First-principles data

Within DFT (r2SCAN), Ni₁₂Pd₄B (Im3̄m, cubic) is found to have an average volume per atom of 11 Å3/atom.

cubic perovskite RbTaO₃ was studied in hybrid DFT (HSE06), where its average volume per atom equals 13 Å3/atom. In the lab, RbTaO3 (C2/m) shows a volume of 16.53 Å³/atom (diffraction).

Mg9Zn2O10(OH)F (P21/m) was studied in r2SCAN+rVV10, where its average volume per atom equals 9 Å3/atom.

Within DFT (r2SCAN), BaZnH4 (Pnma) is found to have an average volume per atom of 14 Å3/atom.